HAlO2 in Pa-3, #205, +1.6% uniaxial strain along [001]
functional: DFT-PBEsol
volume: 6.8 Å³/atom
experimental value: unstrained HAlO2 (Pnma): volume = 7.37 Å³/atom (diffraction)

hexagonal lanthanum chloride in P6_3/m, #176
functional: DFT (LDA)
mean electronic relative permittivity: 3.952
long-wavelength refractive index (mean over directions): 1.988
birefringence (extraordinary less ordinary index): 0.091
experimental value: electronic permittivity = 3.71 (hexagonal, single crystal, in the basal plane, IR reststrahlen reflection fit), refractive index = 1.9 (at 335 nm, at emission peak wavelength)